Crystal  Space group  Case  Theory  Remark  Result  experiment
CsPbI3  I4/mcm  -  PBEsol  -  volume 47.1 Å³/atom  CsPbI3 (Pnma): volume 44.51 Å³/atom (295 K, diffraction)
WAg5  R32  -  SevenNet-0 (machine-learned potential)  -  softest optical mode frequency at q = 0 (negative if unstable) 67.33 cm^-1  -
TiV3Ru4  P4/mmm  -  HSEsol  -  density of electronic states g(E) within roughly 0.2 eV on either side of the Fermi level 0.827 states/eV per atom  -
Ta2GaB  Cm  -  r2SCAN+D3(BJ)  -  volume 14.7 Å³/atom  -
Zr3Sc2Zn  P4/mmm  -  PET-OMAD-S (machine-learned potential)  -  B_0 73 GPa  -
Ga2AlP2As  Cm  uniaxial [100] strain of +0.8%  DD-PBE0  -  calculated band gap 1.95 eV  -
La2BiO2  I4/mmm  +1.6% biaxial strain in the (001) plane  r2SCAN  -  unit-cell edge length a 4.143 Å; cell length c 14.07 Å; calculated density 7.134 g/cm3; mean NN distance 2.658 Å; shortest bond length from La to its first coordination sphere 2.386 Å; maximum first-shell bond length around lanthanum 2.386 Å  unstrained La2BiO2 (I4/mmm): a = 4.084 Å (powder)
Ru3Ir2Ag  P3m1  -  PBEsol  without LO-TO splitting  highest-frequency Γ mode without LO–TO splitting 238 cm^-1  -
MgHg3Te4  P-4m2  -  HSE06  -  calculated min. direct gap 0.595 eV  -
AcLuS3  Cmcm  -  r2SCAN+D3(BJ)-ATM  -  enthalpy of formation -2.57 eV atom⁻¹  -
In2Au3Sb5  R3m  -  PET-MAD-S 1.6 (machine-learned potential)  -  softest optical mode frequency at q = 0 (negative if unstable) 14.88 cm^-1  -
IrN2  P21/c  -2.4% (010) biaxial strain  CHGNet 0.3.0 (machine-learned potential)  doubtful; without LO-TO splitting  highest-frequency Γ mode without LO–TO splitting 839 cm^-1  -
RbAuSeTe2  C2/c  -  LDA  -  calculated min. direct gap 0.598 eV  -
wadsleyite (Mg2SiO4)  Imma  -  evGW0@r2SCAN  -  calculated min. direct gap 8.117 eV  Mg2SiO4 (forsterite, Pnma): band gap 8.8 eV
HfPdSi  Pnma  -  PET-OMAD-S (machine-learned potential)  without LO-TO splitting  highest-frequency Γ mode without LO–TO splitting 359 cm^-1  -
CsCaP  P4/nmm  -  optB88-vdW  -  softest optical mode frequency at q = 0 (negative if unstable) 54.06 cm^-1  -
Ni2AgSb  Fm-3m  using the Ni2CuSb cell parameters  BEEF-vdW  -  density of electronic states g(E) within roughly 0.2 eV on either side of the Fermi level 0.495 states/eV per atom; mean Fermi velocity ⟨v_F⟩ 6.422 10⁵ m/s; maximum local spin moment 0.000 Bohr magnetons  -
Ba4SiGeO8  Pmn21  pressure: 16 GPa  r2SCAN  without LO-TO splitting  highest-frequency Γ mode without LO–TO splitting 985 cm^-1  -
CoNiAgIr  Pmm2  uniaxial [010] strain of +1%  MS-PBEl  -  density of electronic states g(E) within roughly 0.2 eV on either side of the Fermi level 0.864 states/eV per atom; mean Fermi velocity ⟨v_F⟩ 3.248 10⁵ m/s; near-E_F spin polarization -35.47 %; maximum local spin moment 2.063 Bohr magnetons; strain energy per atom 0.620 meV atom⁻¹; applied uniaxial stress (σ > 0 for tension) 1.937 GPa  -
SrAu2Al  R-3m  using the SrPt2Al cell parameters  HSE06  -  density of electronic states g(E) within roughly 0.2 eV on either side of the Fermi level 0.406 states/eV per atom; mean Fermi velocity ⟨v_F⟩ 8.429 10⁵ m/s  -
NaAgSe  P63/mmc  -  PET-MAD-S 1.6 (machine-learned potential)  -  Hill shear modulus 12.69 GPa; Hill Young's modulus E_H 33.89 GPa; c11 83.70 GPa; c12 57.05 GPa; c13 17.32 GPa; c33 27.99 GPa  -
PdNiO2  R-3m  -0.5% (0001) biaxial strain  r2SCAN  -  volume 10.5 Å³/atom  -
SnGe3Si8  P3m1  -  HSE06  -  calculated min. direct gap 0.984 eV  -
PtNiSi  P3m1  -  N12  -  enthalpy of formation -0.66 eV atom⁻¹  -